{"formula": "zinc-blende SnGe", "case": "(110)-oriented surface, H-terminated 4.3 Å slab", "xc": "DFT-PBE", "E_surf with the bulk solid and H₂ molecules as reference states [J/m²]": 0.303}
{"formula": "Ti6Si6C11As", "sg": "Cm", "case": "far pair", "xc": "DFT-PBEsol", "E_int of the pair (< 0 for attraction) [eV]": -1.091}
{"formula": "NaScAg₂P₂", "sg": "P-62m", "xc": "PET-MAD-S 1.6 (machine-learned potential)", "C44 [GPa]": 34.32, "highest Γ-point phonon frequency of the simulation cell [cm⁻¹]": 295.2, "Voigt-Reuss-Hill Poisson ratio ν_VRH": 0.276, "polycrystalline longitudinal elastic wave velocity v_l [km s⁻¹]": 4.731, "v_t (polycrystal) [km s⁻¹]": 2.630, "Debye temperature from elastic constants [K]": 330.9}
{"formula": "SrZn2Ag", "sg": "P4/mmm", "case": "(110) surface, 9.7 Å film", "xc": "DFT-PBEsol", "D(E) averaged from about 0.2 eV below to about 0.2 eV above E_F [states/eV per atom]": 0.555}
{"formula": "TlAlPAs", "sg": "P3m1", "case": "(11-20)-oriented surface, 10.3 Å thick", "xc": "DFT (r2SCAN)", "calculated minimum direct band gap [eV]": 0.942}
{"formula": "Ba₂CuO₂Te", "sg": "P4/mmm", "xc": "PBE+D3(BJ)", "D(E) averaged from about 0.4 eV below to about 0.4 eV above E_F [states/eV per atom]": 0.289}
{"formula": "B₂CTe", "sg": "R3m", "case": "nanosheet, 3-layer slab", "xc": "DFT (LDA)", "calculated band-gap energy [eV]": 0.00}
{"formula": "Al₅P₄As", "sg": "I-4", "case": "(100)-oriented surface, 13.2 Å thick", "xc": "PET-OMAD-S+D3(BJ) (machine-learned potential)", "surface energy [J/m²]": 1.79}
{"formula": "Ga₄N₃Cl₃", "sg": "Cm", "case": "nanosheet, 2-layer slab", "xc": "DFT (LDA)", "calculated minimum direct band gap [eV]": 1.416}
{"formula": "CoNiSi₄", "sg": "P4/mmm", "case": "neutral vacant Si site (VSi), 24-atom cell, chemical potentials of the pure elements", "xc": "DFT (LDA)", "remark": "doubtful: it includes the strain energy of another functional's geometry", "formation energy [eV]": 2.48}
{"formula": "CoPtNi", "sg": "I4mm", "xc": "PET-OMat-S (machine-learned potential)", "volume per atom [Å³ per atom]": 12.6}
{"formula": "HfTa2C3", "sg": "C2/m", "case": "Nb substituting for Ta, 1 in 10", "xc": "r²SCAN+SOC", "remark": "doubtful: it includes the strain energy of another functional's geometry", "ΔE_sub [eV]": 0.10}
{"formula": "LiBC₅", "sg": "Amm2", "case": "(010)-oriented surface, 11.5 Å thick", "xc": "DFT-PBEsol", "calculated minimum direct band gap [eV]": 1.132}
{"formula": "Ga3PAsSb", "sg": "Imm2", "case": "(010) surface, 6.1 Å film", "xc": "WC", "electron work function [eV]": 4.73}
{"formula": "B1 RbBr", "case": "(001)-oriented surface, 17.0 Å thick", "xc": "DFT (LDA)", "ionization energy [eV]": 5.75}
{"formula": "NbW2MoSi8", "sg": "Cmmm", "case": "(010) surface, 11.9 Å film", "xc": "DFT-PBEsol", "mean NN distance [Å]": 2.546, "slab thickness d between the centres of the outermost atoms [Å]": 10.43, "shortest interatomic distance d_min [Å]": 2.493}
{"formula": "TiCo₂InN", "sg": "P4/mmm", "xc": "DFT-PBEsol", "magnetic moment [μB/atom]": 0.42}
{"formula": "ZnSnO₃", "sg": "C2/m", "case": "(001)-oriented surface, 17.6 Å thick", "xc": "DFT-PBEsol", "calculated minimum direct band gap [eV]": 1.395, "observed": "bulk ZnSnO3 (R-3): optical gap 3.7 eV (at an unstated temperature, by optical absorption)"}
{"formula": "CoMn", "sg": "Pm-3m", "case": "(110)-oriented surface, 6.0 Å thick", "xc": "DFT-PBE", "remark": "doubtful: it includes the strain energy of another functional's geometry", "surface energy [J/m²]": 2.64}
{"formula": "half-Heusler LiZnAs", "sg": "F-43m", "xc": "DFT-PBE", "polycrystalline longitudinal elastic wave velocity v_l [km s⁻¹]": 4.839, "v_t (polycrystal) [km s⁻¹]": 2.958, "Debye temperature from elastic constants [K]": 373.2}
{"formula": "TaNbS₃Se", "sg": "P3m1", "case": "neutral C in an interstitial position (Cᵢ), 24-atom cell, chemical potentials of the pure elements", "xc": "PET-OMat-S (machine-learned potential)", "remark": "doubtful: it includes the strain energy of another functional's geometry", "formation energy [eV]": 3.09}
{"formula": "TiMo", "sg": "Cmmm", "case": "(100)-oriented surface, 6.4 Å thick", "xc": "DFT-PBE", "D(E) averaged from about 0.2 eV below to about 0.2 eV above E_F [states/eV per atom]": 1.521}
{"formula": "Sn₃Si₅Ge₈", "sg": "P1", "case": "neutral vacant Sn site (VSn) (site 2 of 3), 32-atom cell, chemical potentials of the pure elements", "xc": "DFT (LDA)", "remark": "doubtful: it includes the strain energy of another functional's geometry", "formation energy [eV]": 3.46}
{"formula": "Mo3C2P", "sg": "R32", "case": "Se substituting for C, 1 in 8", "xc": "DFT-PBE", "cell parameter a [Å]": 5.343, "c [Å]": 8.997, "mean dopant–neighbour distance over the 6 closest atoms [Å]": 2.464, "per-atom volume change ΔV/V_0 [%]": 4.212}
{"formula": "CaSb2", "sg": "Cmcm", "case": "neutral Ca vacancy, 30-atom cell, Ca-rich", "xc": "DFT-PBEsol", "remark": "doubtful", "formation energy [eV]": 2.69}
{"formula": "Hf₃Ge₂", "sg": "P4/mbm", "case": "(100)-oriented surface, 14.2 Å thick", "xc": "DFT-PBEsol", "mean NN distance [Å]": 2.688, "slab thickness d between the centres of the outermost atoms [Å]": 12.78, "shortest interatomic distance d_min [Å]": 2.606}
{"formula": "lautite (CuAsS)", "sg": "Pnma", "case": "(001)-oriented surface, 10.9 Å thick", "xc": "DFT-PBEsol", "D(E) averaged from about 0.2 eV below to about 0.2 eV above E_F [states/eV per atom]": 0.427}
{"formula": "MoNiSi", "sg": "F-43m", "case": "Pd replacing Ni (PdNi), 1/8 substitution", "xc": "RPBE", "D(E) averaged from about 0.4 eV below to about 0.4 eV above E_F [states/eV per atom]": 0.936, "net spin magnetic moment per cell [μB]": 0.018, "highest spin magnetic moment among all atomic sites [μB]": 0.002}
{"formula": "rock-salt LaTe", "case": "(110)-oriented surface, 9.0 Å thick", "xc": "DFT (LDA)", "electron work function [eV]": 3.19}
{"formula": "cubic Laves phase YRh₂", "case": "La replacing Y (LaY), x_La = 12.5%", "xc": "DFT-PBE", "D(E) averaged from about 0.4 eV below to about 0.4 eV above E_F [states/eV per atom]": 0.695}
{"formula": "3R-GaSe", "case": "nanosheet, 3-layer slab", "xc": "r²SCAN+D3(BJ)", "CBM depth below vacuum [eV]": 3.84, "observed": "GaSe (phase not stated): electron affinity 3.35 eV"}
{"formula": "Hf₄ZrTi₂IrSi₈", "sg": "Pm", "case": "Na replacing Hf (NaHf) (site 3 of 4), x_Na = 25%", "xc": "r²SCAN+SOC", "D(E) averaged from about 0.4 eV below to about 0.4 eV above E_F [states/eV per atom]": 0.363}